Computed values

HfZrSn2Se8 in C2/m was studied in PET-OMAD-S (machine-learned potential), where its volume equals 25.7 Å³/atom.
The (100) surface of HfTiO4 in Pmma (3.9 Å film) was studied in GGA-PBEsol, where its mean distance to the nearest neighbour equals 1.898 Å, its distance between the film's outermost nuclei equals 2.410 Å and its shortest distance between two atoms equals 1.775 Å.
Hf3P2SeS2 in Amm2 was studied in GGA-PBE (remark: doubtful: the cell and its end members may not have kept one structure), where its energy of mixing from Hf3P2S3 and Hf3P2Se3 in the P-62m structure equals 0.216 meV/atom.
Within GGA-PBEsol, the (0 0 1) face of Ti2WSi6 in C222 (19.4 Å thick film) is found to have a mean distance to the nearest neighbour of 2.542 Å, a distance between the film's outermost nuclei of 17.37 Å and a shortest distance between two atoms of 2.519 Å.
The (11-20) face of ordered Ta0.5Nb0.5C in R-3m (4.7 Å thick film) was studied in r2SCAN+SOC (remark: doubtful: it includes the strain energy of another functional's geometry), where its surface energy equals 3.49 J/m2.
Within HSE06@PBE, a sheet of WSSe in R3m (1 layer) (remark: doubtful) is found to have an electron affinity of 2.92 eV.
The (1 1 0) face of zinc-blende BP in F-43m (9.6 Å thick film) was studied in GGA-PBEsol, where its calculated smallest direct gap equals 1.446 eV. As measured, BP (F-43m) has a smallest direct gap of 4.25 eV (film, photo- and electroreflectance).
Within revPBE, the (100) surface of HfO2 in P42/nmc (5.4 Å film) is found to have an ionization energy of 4.85 eV.